Simulation summary

[r²SCAN] Ge₃SiO₈ in P2/m, F dopant on an O site (site 2 of 4), F doping level: 6.25%: a-axis lattice constant = 4.415 Å, lattice parameter b = 2.861 Å, c-axis length = 8.836 Å, average bond length at the dopant site (3 nearest neighbors) = 2.026 Å, relative change in volume per atom = 3.903 %
[PBE+D3(BJ)] Mo₂SSe₃ in P3̄m1: a-axis lattice constant = 3.242 Å, c-axis length = 25.11 Å
[GGA-PBEsol] Zr₂InC MAX phase: a-axis lattice constant = 3.328 Å, c-axis length = 14.93 Å [expt.: a = 3.34, c = 14.91 Å (MAX phase)]
[rVV10] WMo₃Se₄Te₄ in Imm2: a-axis lattice constant = 3.474 Å, lattice parameter b = 27.66 Å, c-axis length = 6.000 Å
[PBE+D3(BJ)] BiSbTe₃ in P2₁/m: a-axis lattice constant = 7.501 Å, lattice parameter b = 4.327 Å, c-axis length = 10.36 Å, density = 7.258 g/cm3, average nearest-neighbor distance = 3.034 Å, angle β between the conventional lattice vectors a and c = 103.9 deg
[GGA-PBEsol] MgCd₃Se₂TeS in Pm: a-axis lattice constant = 7.011 Å, lattice parameter b = 4.303 Å, c-axis length = 7.448 Å, density = 5.019 g/cm3, average nearest-neighbor distance = 2.567 Å, mean nearest-neighbour (NN) distance of tellurium for a coordination number of 4 = 2.762 Å
[PBE+D3(BJ)] HfZrS₄ (hafnium zirconium sulfide) in C2/m: a-axis lattice constant = 13.06 Å, lattice parameter b = 3.620 Å, c-axis length = 6.265 Å, density = 5.085 g/cm3, average nearest-neighbor distance = 2.543 Å, angle β between the conventional lattice vectors a and c = 118.7 deg
[GGA-PBEsol] B2 CoFe, Pt dopant on a Fe site, site fraction 1/16: a-axis lattice constant = 2.809 Å, average bond length at the dopant site (8 nearest neighbors) = 2.532 Å, relative change in volume per atom = 1.200 %
[GGA-PBE] WSBr in F4̄3m: a-axis lattice constant = 10.06 Å, density = 7.728 g/cm3, average nearest-neighbor distance = 2.508 Å, minimum interatomic distance = 2.370 Å
[GGA-PBE] MgCd2Se3 in P3m1: a-axis lattice constant = 4.344 Å, c-axis length = 21.18 Å
[LDA] HgBa₂CuO₄ (mercury barium copper oxide) in P4/mmm, Bi dopant on a Hg site, site fraction 1/4: a-axis lattice constant = 3.801 Å, c-axis length = 9.371 Å, average bond length at the dopant site (2 nearest neighbors) = 2.066 Å, relative change in volume per atom = -0.580 %
[GGA-PBE] W-Au-Al compound W₂AuAl₅ in P4/mmm, Zn dopant on an Au site, site fraction 1/4: a-axis lattice constant = 3.872 Å, c-axis length = 8.289 Å, average bond length at the dopant site (12 nearest neighbors) = 2.748 Å, relative change in volume per atom = -1.225 %
[GGA-PBEsol] zincblende cadmium oxide: a-axis lattice constant = 5.066 Å
[GGA-PBE] ZrTi₂N₃ (zirconium titanium nitride) in P3̄m1, Ta dopant on a Zr site, site fraction 1/4: a-axis lattice constant = 3.081 Å, c-axis length = 7.544 Å, average bond length at the dopant site (6 nearest neighbors) = 2.210 Å, relative change in volume per atom = -1.078 %
[GGA-PBE] NbNi3 in Pmmn: a-axis lattice constant = 4.253 Å, lattice parameter b = 5.112 Å, c-axis length = 4.551 Å, density = 9.027 g/cm3, average nearest-neighbor distance = 2.533 Å, minimum interatomic distance = 2.524 Å [expt.: a = 4.25, b = 5.11, c = 4.54 Å (diffraction, on the paper's own axes)]
[PBE+D3(BJ)] SnGeSe₄ in C2/m: a-axis lattice constant = 13.45 Å, lattice parameter b = 3.734 Å, c-axis length = 6.463 Å, density = 5.884 g/cm3, average nearest-neighbor distance = 2.610 Å, angle β between the conventional lattice vectors a and c = 118.1 deg